DFT results

Task: estimate the hybrid DFT (HSE06) result for the (100) surface of LiCl2 (P-1) (17.5 Å film).
Answer: calculated Eg (direct) 4.239 eV

Task: estimate the DFT (r2SCAN) result for HfMgO3(10-11) (No. 148) (thickness t = 8.7 Å).
Answer: calculated Eg (direct) 4.392 eV

Task: estimate the HISS result for the (100) surface of NaHgPS4 (I-4) (6.3 Å film).
Answer: calculated Eg (direct) 3.881 eV

Q: What does hybrid DFT (HSE06) give for beta-SrCN2(10-10) (No. 166) (thickness t = 5.7 Å)?
A: The calculated Eg (direct) is 1.720 eV.

Q: What does r2SCAN+rVV10 give for a sheet of Sn2Ti2ZrS10 (No. 12) (2-layer slab)?
A: The calculated Eg (direct) is 1.110 eV.

Q: What does hybrid DFT (HSE06) give for a sheet of GeBiGaTe4 (No. 12) (2-layer slab)?
A: The calculated Eg (direct) is 0.616 eV.

Task: estimate the DFT (r2SCAN) result for Al4N2PAs(11-20) (No. 156) (thickness t = 5.3 Å).
Answer: calculated Eg (direct) 1.875 eV

Q: What does HISS give for SrPtO3 (R-3)?
A: The calculated Eg (direct) is 4.057 eV.

Q: What does rev-vdW-DF2 give for a sheet of BiInSb2Te6 (Pm) (2 layers) (remark: doubtful: the gap is so narrow that the bands may be crossed or inverted)?
A: The calculated Eg (direct) is 0.390 eV.

Q: What does HSE06+D3 give for a sheet of GaTeSiAs (No. 156) (1L) (remark: doubtful)?
A: The calculated Eg (direct) is 1.963 eV.

Task: estimate the hybrid DFT (HSE06) result for cubic ZnO2.
Answer: calculated Eg (direct) 4.582 eV

Q: What does N12 give for RaLi2SiS4(100) (No. 121) (thickness t = 13.2 Å)?
A: The calculated Eg (direct) is 2.926 eV.

Task: estimate the DFT (r2SCAN) result for YbBr2(010) (No. 58) (thickness t = 6.8 Å) (remark: 4f levels left out).
Answer: calculated Eg (direct) 5.287 eV

Q: What does HISS give for MgCsBr3(10-10) (No. 194) (thickness t = 13.1 Å)?
A: The calculated Eg (direct) is 5.898 eV.

Task: estimate the hybrid DFT (HSE06) result for a sheet of Sn2O3 (R-3) (2 layers).
Answer: calculated Eg (direct) 3.715 eV and hole effective mass (harmonic mean over directions) 2.535 m_0

Q: What does HSE12s+SOC give for TlKSe2(100) (No. 140) (thickness t = 12.0 Å)?
A: The calculated Eg (direct) is 2.174 eV.

Task: estimate the DFT (r2SCAN) result for the (100) surface of stannite Ag2CdGeSe4 (I-42m) (5.9 Å film).
Answer: calculated Eg (direct) 1.507 eV

Q: What does WC give for SnHf2S4Se2 (No. 8)?
A: The calculated Eg (direct) is 1.270 eV.

Q: What does hybrid DFT (HSE06) give for Ba4P2O (No. 64)?
A: The calculated Eg (direct) is 1.623 eV.

Task: estimate the hybrid DFT (HSE06) result for the (001) surface of LaAlO3 (C2/c) (11.3 Å film).
Answer: calculated Eg (direct) 4.606 eV
Experiment gives bulk LaAlO3 (R-3c) a band gap of 5.6 eV (single crystal, optical measurement).

Q: What does DFT-LDA give for a sheet of TiCl2 (No. 42) (2-layer slab)?
A: The calculated Eg (direct) is 1.172 eV.

Task: estimate the HSE06+D3 result for SnGa2I6 (No. 146).
Answer: calculated Eg (direct) 2.674 eV and hole effective mass (harmonic mean over directions) 1.128 m_0

Q: What does r2SCAN+D3(BJ) give for L-Mg2NF(110) (thickness t = 8.9 Å)?
A: The calculated Eg (direct) is 1.261 eV.

Q: What does HSE06+D3 give for a sheet of Pt3TeS4Se (No. 146) (1L)?
A: The calculated Eg (direct) is 2.309 eV.